{"formula": "Sc₆As₂PSb₂Bi", "sg": "C2/m, no. 12", "xc": "PET-MAD-S 1.6 (machine-learned potential)", "formation enthalpy [eV atom⁻¹]": -1.32}
{"formula": "Ru₄CoAl₅", "sg": "P4/mmm, no. 123", "xc": "r2SCAN+rVV10", "remark": "doubtful: it includes the strain energy of another functional's geometry", "formation enthalpy [eV atom⁻¹]": -0.66}
{"formula": "Re6Fe6AlGa3", "sg": "Fmm2", "xc": "r2SCAN", "formation enthalpy [eV atom⁻¹]": 0.07}
{"formula": "Co₃GaIn₃", "sg": "R3̄m, no. 166", "xc": "SevenNet-l3i5 (machine-learned potential)", "formation enthalpy [eV atom⁻¹]": -0.01}
{"formula": "Pt₂Pd₄In", "sg": "C2/m, no. 12", "xc": "PET-MAD-S 1.6 (machine-learned potential)", "formation enthalpy [eV atom⁻¹]": -0.32}
{"formula": "MgScAu₂", "sg": "P6₃/mmc, no. 194", "xc": "r2SCAN", "formation enthalpy [eV atom⁻¹]": -0.74}
{"formula": "ordered In₀.₅Ga₀.₅B₂As₃", "sg": "Cm, no. 8", "xc": "SCAN", "remark": "doubtful: it includes the strain energy of another functional's geometry", "formation enthalpy [eV atom⁻¹]": 0.00}
{"formula": "Ti₃Al", "sg": "I4/mmm, no. 139", "xc": "HSE06", "remark": "doubtful: it includes the strain energy of another functional's geometry", "formation enthalpy [eV atom⁻¹]": -0.26, "expt.": "Ti3Al (ε): formation enthalpy -110 kJ/mol, or -0.286 eV/atom"}
{"formula": "ε-Ti₂N", "sg": "P4₂/mnm, no. 136", "xc": "BLYP", "remark": "doubtful: it includes the strain energy of another functional's geometry", "formation enthalpy [eV atom⁻¹]": -1.42, "expt.": "formation enthalpy -397.4 kJ/mol, or -1.373 eV/atom (handbook value quoted as experimental)"}
{"formula": "Pb₄CdS₂Te₃", "sg": "Cm, no. 8", "xc": "HSE06", "formation enthalpy [eV atom⁻¹]": -0.46}
{"formula": "Ta₄VGe₃", "sg": "I4/mcm, no. 140", "xc": "vdW-DF3-opt1", "remark": "doubtful: it includes the strain energy of another functional's geometry", "formation enthalpy [eV atom⁻¹]": -0.39}
{"formula": "Ti6CoCu5", "sg": "Cmm2", "xc": "optPBE-vdW", "remark": "doubtful: it includes the strain energy of another functional's geometry", "formation enthalpy [eV atom⁻¹]": -0.15}
{"formula": "VMoIr₆", "sg": "P6̄m2, no. 187", "xc": "PBEsol", "formation enthalpy [eV atom⁻¹]": -0.44}
{"formula": "Zr₆RuIn₂", "sg": "P6̄2m, no. 189", "xc": "BLYP", "formation enthalpy [eV atom⁻¹]": -0.27}
{"formula": "Ca₃Ag₇Zn₂", "sg": "R3̄m, no. 166", "xc": "MACE-MPA-0 (machine-learned potential)", "formation enthalpy [eV atom⁻¹]": -0.25}
{"formula": "Hf3TiS4Se4", "sg": "Pm", "case": "sheet, 1 layer", "xc": "r2SCAN+D3(BJ)", "formation enthalpy [eV atom⁻¹]": -1.56}
{"formula": "Hf2STe3", "sg": "C2/m", "case": "sheet, 1 layer", "xc": "HSE06+D3(BJ)", "remark": "doubtful: it includes the strain energy of another functional's geometry", "formation enthalpy [eV atom⁻¹]": -1.02}
{"formula": "Ag₈SbAsP", "sg": "C2, no. 5", "xc": "PBEsol", "formation enthalpy [eV atom⁻¹]": 0.12}
{"formula": "Ca3Ag3PSb2", "sg": "P-62m", "xc": "PBEsol", "formation enthalpy [eV atom⁻¹]": -0.72}
{"formula": "CsKOs2F12", "sg": "R-3m", "xc": "SevenNet-0 (machine-learned potential)", "formation enthalpy [eV atom⁻¹]": -2.12}
{"formula": "NbCoNiAl", "sg": "F4̄3m, no. 216", "xc": "PBEsol", "formation enthalpy [eV atom⁻¹]": -0.41}
{"formula": "ordered Sc₂Hf₁.₅Ti₀.₅Ir₃", "sg": "Cm, no. 8", "xc": "r2SCAN", "formation enthalpy [eV atom⁻¹]": -1.05}
{"formula": "Ru₄Co₃NiAl₈", "sg": "I4/mmm, no. 139", "xc": "PET-OMat-S (machine-learned potential)", "formation enthalpy [eV atom⁻¹]": -0.66}
{"formula": "Ir₃Si", "sg": "I4/mcm, no. 140", "xc": "rVV10", "remark": "doubtful: it includes the strain energy of another functional's geometry", "formation enthalpy [eV atom⁻¹]": -0.27, "expt.": "formation enthalpy -36.7 kcal/mol, or -0.398 eV/atom (298 K)"}